Simulation summary

1. Ba4Cu3Ge20 (Pm-3n): revTPSS unit-cell edge length a 10.629 Å; vs observed: a = 10.676 Å (diffraction)
2. alpha-Cr₂Zr: LDA unit-cell edge length a 6.986 Å; vs observed: a = 7.215 Å (diffraction)
3. YB6 (Pm-3m): vdW-DF-cx formation energy per atom -0.4 eV per atom
4. Fe2P-type Pt₂Ge (P6̄2m): r2SCANh unit-cell edge length a 6.685 Å, cell parameter along the c axis 3.561 Å; vs observed: a = 6.683, c = 3.527 Å (Fe2P type)
5. FeTmO₃ (Pnma): HSEsol (remark: 4f levels left out) computed minimum direct energy gap 3.54 eV
6. InBa₃S₄Cl (I4/mcm): r2SCAN formation energy per atom -2.1 eV per atom
7. delta-VN: r2SCAN, at 300 K with vibrations atomic volume 9 A^3/atom; vs observed: volume = 8.77 Å³/atom (diffraction)
8. La₅Si₃ (I4/mcm): LAK spin magnetic moment of La 0.39 μ_B
9. rock-salt LiH: revPBE+D3 unit-cell edge length a 3.798 Å; vs observed: a = 4.085 Å (rock salt, X-ray diffraction)
10. Hf₂La₂O₇ pyrochlore: r2SCAN0 (remark: without LO-TO splitting) top zone-centre optical mode 777 cm^-1; vs observed: highest zone-centre phonon = 755 cm⁻¹ (pyrochlore, powder, highest Raman-active mode, F2g, Raman spectroscopy)
11. MnGeP₂ chalcopyrite: revPBE formation energy per atom -0.1 eV per atom
12. L21 SnTiNi₂: r2SCAN+D3 total magnetic moment per atom 0.0 μ_B/atom
13. wurtzite-derived ZnSiN₂: BLYP atomic volume 11 A^3/atom
14. PdI₂O₆ (Pbca): optB88-vdW atomic volume 15 A^3/atom; vs observed: volume = 14.76 Å³/atom (293 K, diffraction)
15. CaC2-type SrC₂: HSEsol computed minimum direct energy gap 3.66 eV
16. EuKGeS₄ (P2₁): r2SCAN+D4 unit-cell edge length a 6.635 Å, unit cell dimension b 6.699 Å, cell parameter along the c axis 8.552 Å, ∠(a, c) 107.54 °
17. rock-salt NaI, on the r2SCAN+rVV10 structure: r2SCAN with spin-orbit coupling, by independent particles and with the shift to HSE06's gap, at long wavelengths index of refraction 1.85, optical birefringence 0.000; vs observed: refractive index = 1.774 (powder, at 589 nm, grain immersion in white light)
18. SnZr₂C MAX phase (P6₃/mmc): BEEF-vdW atomic volume 18 A^3/atom
19. Fe₅Y₃O₁₂ (Ia3̄d): HSE06 unit-cell edge length a 12.366 Å; vs observed: a = 12.38 Å (garnet, undoped)
20. triclinic WCuO₄: revTPSS formation energy per atom -1.5 eV per atom; vs observed: formation enthalpy = -1105 kJ/mol, or -1.9088 eV/atom (298 K)
21. Co₃CeB₂ (P6/mmm): MS2 spin magnetic moment of Ce 0.59 μ_B, spin magnetic moment of Co 0.71 μ_B
22. NbS₂Cl₂ (C2/m): HSEsol unit-cell edge length a 6.216 Å, unit cell dimension b 10.976 Å, cell parameter along the c axis 7.210 Å, ∠(a, c) 110.16 °; vs observed: a = 6.278, b = 11.091, c = 6.693 Å (crystal structure determination, on the paper's own axes)
23. matlockite-type BaClF (P4/nmm): PBEsol, Reuss's bound at 300 K, on the crystal relaxed again in that bulk modulus 43 GPa; vs observed: bulk modulus = 45 GPa (powder, high-pressure X-ray diffraction)
24. Ga2Sn2S5 (Pna21): PBE0 formation energy per atom -0.7 eV per atom
25. marcasite-type FeSe2 (Pnnm): PBE0 computed energy band gap 2.6 eV; vs observed: band gap = 0.9 eV
26. HgCs₂Se₂ (Pbam), on the r2SCAN+rVV10 structure: PBE0 computed energy band gap 3.5 eV; vs observed: optical gap = 3.0 eV (at an unstated temperature, by diffuse reflectance, on a powder)
27. MnBaF₄ (Cmc2₁): RPBE spin magnetic moment of Mn 4.17 μ_B; vs observed: ordered moment = 4.8 μB (for Mn, neutron diffraction)
28. Sn₂BaS₅ (Pccn), on the r2SCAN+rVV10 structure: HSE06 computed minimum direct energy gap 2.56 eV
29. CsCl-type CuSc: PBE unit-cell edge length a 3.259 Å; vs observed: a = 3.257 Å (experimental lattice constant quoted from earlier work)
30. B6P (R-3m): r2SCAN unit-cell edge length a 5.977 Å; vs observed: a = 5.984, c = 11.85 Å (rhombohedral)
31. half-Heusler MnPtSn (F-43m): r2SCAN formation energy per atom -0.6 eV per atom
32. Cs₃Sb₂I₉ (P3̄m1), on the r2SCAN+rVV10 structure: an optimally tuned hybrid with spin-orbit coupling computed energy band gap 2.2 eV; vs observed: band gap = 2.05 eV (layered perovskite)